formula  symmetry  case  functional  remark  result  observed
rhombohedral GaInO3  R3m  -  MACE-MPA-0 (machine-learned potential)  doubtful: it relaxed to a cell whose proportions differ from the given one's by over 8%  elastic stiffness coefficient c11 128.9 GPa; elastic stiffness coefficient c12 182.4 GPa; elastic stiffness coefficient c13 77.89 GPa; elastic stiffness coefficient c33 52.63 GPa; elastic stiffness coefficient c44 16.39 GPa  -
RbLiH2Br2Cl2  P1  -  PET-MAD-S 1.6 (machine-learned potential)  -  ΔE_f -1.26 eV per atom  -
tetragonal LiKSO4  I-4  -  B1WC  -  atomic volume 15.6 Å3/atom  LiKSO4 (P63): volume = 14.12 Å³/atom (diffraction)
monoclinic Pb3Te2Br2  C2/m  -0.75% biaxial strain in the (001) plane  GLLB-SC  -  computed lowest direct band-gap energy E_dir 2.072 eV  -